Computed values

With PBEsol, we obtain for a Sb substitutional on Te in CsAuTe in Pmma (-2.4% biaxial strain in the (001) plane, 1/8 doping) (remark: doubtful) a mean distance between the dopant and its 2 nearest neighbours of 2.598 Å. With PBE, we obtain for Ru2IrCuAl4 in Pmmm a lattice parameter a of 3.043 Å, a length of lattice vector b of 4.205 Å and a length of lattice vector c of 8.434 Å. With HSE06, we obtain for a two-dimensional structure of InGa5Te6 in Cm (number of layers: 2) an ionization potential (IP) of 5.27 eV. Calculations on the In2AlSb3(100) surface in I-4m2 (4.5 Å thick film) with PBEsol yield a computed smallest direct gap of 1.046 eV. With revPBE+D3(BJ), we obtain for Ba3Al3Si2Ge in R32 a density of states within about 0.4 eV of the Fermi energy of 0.522 states/eV per atom. In the lab, ZnS (P63mc) shows a volume of 19.81 Å³/atom (diffraction). Calculations on wurtzite zinc sulfide with PBE yield a cell volume per atom of 20.6 A^3/atom. Calculations on the (010) surface of Y2O3 in Pccn (12.1 Å film) with PBEsol yield an ionization potential (IP) of 4.14 eV. Calculations on a Li substitutional on Ni (site 5 of 6) in Mn2FeCo3Ni6 in Pmm2 (x_Li = 8.33%) with PBE yield a lattice parameter a of 3.566 Å, a length of lattice vector b of 3.527 Å, a length of lattice vector c of 10.74 Å, a mean distance between the dopant and its 12 nearest neighbours of 2.529 Å and a ΔV/V (per-atom volumes) of 0.207 %. With PBEsol, we obtain for a two-dimensional structure of ordered Hf0.5Zr0.5TaSe4 (remark: doubtful) a density of states within about 0.4 eV of the Fermi energy of 0.406 states/eV per atom. With PET-OMat-S+D3(BJ) (machine-learned potential), we obtain for BiSbS3 in R3m a cell volume per atom of 24.7 A^3/atom. Calculations on a neutral Al vacancy defect in IrCoAl4 in P4/mmm (24-atom host supercell, chemical potentials taken from the elemental phases) with PBE (remark: doubtful: it includes the strain energy of another functional's geometry) yield a defect formation energy of 1.72 eV. Calculations on a two-dimensional structure of ordered W0.25Mo0.75Se0.25Te1.75 in Pm (1 layer thick) with PBE+D3(BJ) yield a density of states within about 0.2 eV of the Fermi energy of 0.286 states/eV per atom. With r2SCAN, we obtain for ordered GaSb0.5As0.25P0.25 in P-42m a hole conductivity effective mass (directional harmonic mean) of 0.083 mₑ, a maximum phonon frequency at Γ (simulation cell) of 320.1 cm^-1 and a formation energy referenced to the P-43m phases of Ga4As3P and Ga4Sb3P of 21.39 meV/atom. Calculations on a two-dimensional structure of Pt3Se4Te2 in P3m1 (number of layers: 2) with PBE (remark: doubtful) yield a density of states within about 0.2 eV of the Fermi energy of 0.262 states/eV per atom. Calculations on a sheet of As2S3 in P21/c (1 layer) with MACE-MPA-0+D3(BJ) (machine-learned potential) yield a cleaving energy of 0.34 J/m2. Calculations on the CoCu(100) surface in C2/m (4.0 Å thick film) with PBEsol yield a workfunction of 4.90 eV.